compound & space group & system & functional & result & measured \\
\hline
rock-salt HfN & Fm-3m & at 10 GPa & r²SCAN & volume per atom 11.1 Å³/atom & HfN (Fm-3m) at ambient pressure: volume 11.53 Å³/atom (diffraction) \\
Na$_{12}$Au$_2$CuAgO$_8$ & Amm2, #38 & - & r²SCAN & theoretical energy gap 1.80 eV & - \\
β-molybdenum disilicide & - & (0001) plane strained biaxially by +3%, remaining dimensions unchanged & PBE & softest optical mode frequency at q = 0 (negative if unstable) 184.3 cm⁻¹ & - \\
yttrium monochloride & - & 2D form & r²SCAN & DOS within ~0.2 eV of E$_F$ 1.620 states/eV per atom & - \\
tantalum nitride & I4$_1$md, #109 & (001)-plane biaxial strain: +1% & r²SCAN & volume per atom 11.0 Å³/atom & unstrained TaN (P6/mmm): volume 11.28 Å³/atom (diffraction) \\
LaYAl$_2$O$_6$ & I$\bar{4}$2m, #121 & [001] axis strained by -4.5%, remaining dimensions unchanged & optB86b-vdW & electron effective mass m* 0.63 m_0 & - \\
Si$_2$CGe & P$\bar{6}$m2, #187 & - & rev-vdW-DF2 & volume per atom 19.3 Å³/atom & - \\
nickel aluminate & Fd$\bar{3}$m, #227 & -0.75% strain applied along the [110] axis & rigid-ion Morse (force field) & volume per atom 9.3 Å³/atom & - \\